Computed values

Crystal	Symmetry	System	Theory	Result	measured
Si5S6	C2/m	+0.8% uniaxial strain along [100]	r2SCAN	unit-cell parameter a 6.282 Å; b 10.71 Å; c-axis length 6.273 Å; ρ 2.750 g/cm^3; mean nearest-neighbor separation 2.341 Å; distance from silicon to the closest atom in its first coordination shell 2.329 Å	-
ZrGe (zirconium monogermanide)	Pnma	(001) in-plane biaxial strain of -0.75%	r2SCAN	unit-cell parameter a 7.047 Å; b 3.885 Å; c-axis length 5.433 Å; ρ 7.318 g/cm^3; mean nearest-neighbor separation 2.691 Å; distance from germanium to the closest atom in its first coordination shell 2.634 Å	-
C14H8S2	P21/c	-	HSE06+D3	unit-cell parameter a 11.75 Å; b 5.927 Å; c-axis length 8.040 Å; ρ 1.485 g/cm^3; mean nearest-neighbor separation 1.212 Å; lattice angle β of the conventional cell 106.3 degrees	a = 11.809, b = 5.854, c = 7.96 Å (single crystal, 123 K, single-crystal X-ray diffraction, on the paper's own axes)
TiMoAl6	Cmme	under 8 GPa pressure	r2SCAN	unit-cell parameter a 5.275 Å; b 8.255 Å; c-axis length 10.55 Å; ρ 4.421 g/cm^3; mean nearest-neighbor separation 2.619 Å; average distance from the Mo site to its 12 nearest neighbors 2.737 Å	-
orpiment (arsenic trisulfide)	P21/c	-	r²SCAN+D3(BJ)	unit-cell parameter a 4.280 Å; b 9.610 Å; c-axis length 12.17 Å; ρ 3.475 g/cm^3; mean nearest-neighbor separation 2.265 Å; lattice angle β of the conventional cell 110.1 degrees	a = 4.263, b = 9.606, c = 12.184 Å (monoclinic alpha (orpiment), 300 K, P21/c setting, synchrotron powder XRD, on the paper's own axes), density 3.43 g/cm³ (monoclinic)
Mg3MoN4	Pmn21	(010) in-plane biaxial strain of -0.75%	HSE06	unit-cell parameter a 6.660 Å; b 5.842 Å; c-axis length 5.185 Å; ρ 3.702 g/cm^3; mean nearest-neighbor separation 1.924 Å; distance from molybdenum to the closest atom in its first coordination shell 1.827 Å	-
W2Ru2Cu3Ni	Fmmm	-	r2SCAN	unit-cell parameter a 7.128 Å; b 7.333 Å; c-axis length 7.964 Å; ρ 13.07 g/cm^3; mean nearest-neighbor separation 2.557 Å	-
TeSe3O	P1	-	PBEsol	unit-cell parameter a 4.059 Å; b 6.240 Å; c-axis length 9.763 Å; ρ 5.285 g/cm^3; mean nearest-neighbor separation 2.246 Å; distance from oxygen to the closest atom in its first coordination shell 1.991 Å	-
β1-Cu3Al	Fm-3m	+1% [111] uniaxial strain	r2SCAN	unit-cell parameter a 5.796 Å; ρ 7.423 g/cm^3; mean nearest-neighbor separation 2.503 Å; distance from copper to the closest atom in its first coordination shell 2.503 Å; distance from Cu to its farthest first-shell neighbor 2.530 Å; average transverse strain -0.197 %	unstrained Cu3Al (β1, BiF3 type, Fm-3m): a = 5.84 Å (listed for 300-600 C)
C10H14O4Pt	P-1	-	HSE06+D3	unit-cell parameter a 5.790 Å; b 6.889 Å; c-axis length 7.891 Å; ρ 2.409 g/cm^3; mean nearest-neighbor separation 1.171 Å; distance from platinum to the closest atom in its first coordination shell 1.982 Å	a = 5.724, b = 7.075, c = 7.942 Å (single crystal, 200 K, single-crystal X-ray diffraction, on the paper's own axes)
C4H10N4Te2	P-1	under 4 GPa pressure	HSE06+D3	unit-cell parameter a 5.926 Å; b 7.137 Å; c-axis length 9.823 Å; ρ 3.131 g/cm^3; mean nearest-neighbor separation 1.173 Å; average distance from the Te site to its first coordination shell 2.069 Å	-
ordered BiSbS0.5Te2.5	-	two-dimensional structure	PBEsol	unit-cell parameter a 4.216 Å; b 7.301 Å; mean nearest-neighbor separation 2.958 Å; thickness d from the bottommost to the topmost atom 7.428 Å	-
CuZnGa2	Cmcm	-	r2SCAN	unit-cell parameter a 3.821 Å; b 8.622 Å; c-axis length 7.433 Å; ρ 7.280 g/cm^3; mean nearest-neighbor separation 2.483 Å	-
CrPd2Au6	C2/m	-	PBEsol	unit-cell parameter a 12.06 Å; b 3.965 Å; c-axis length 6.379 Å; ρ 16.59 g/cm^3; mean nearest-neighbor separation 2.788 Å; lattice angle β of the conventional cell 108.4 degrees	-
InSbTe2	R-3m	-	r2SCAN	unit-cell parameter a 4.477 Å; c-axis length 22.21 Å; ρ 6.356 g/cm^3; mean nearest-neighbor separation 3.153 Å	-
Ag2Cu4Pt	Imm2	+2.4% [100] uniaxial strain	r2SCAN	unit-cell parameter a 2.829 Å; b 3.482 Å; c-axis length 19.66 Å; ρ 11.41 g/cm^3; mean nearest-neighbor separation 2.582 Å; distance from silver to the closest atom in its first coordination shell 2.654 Å	-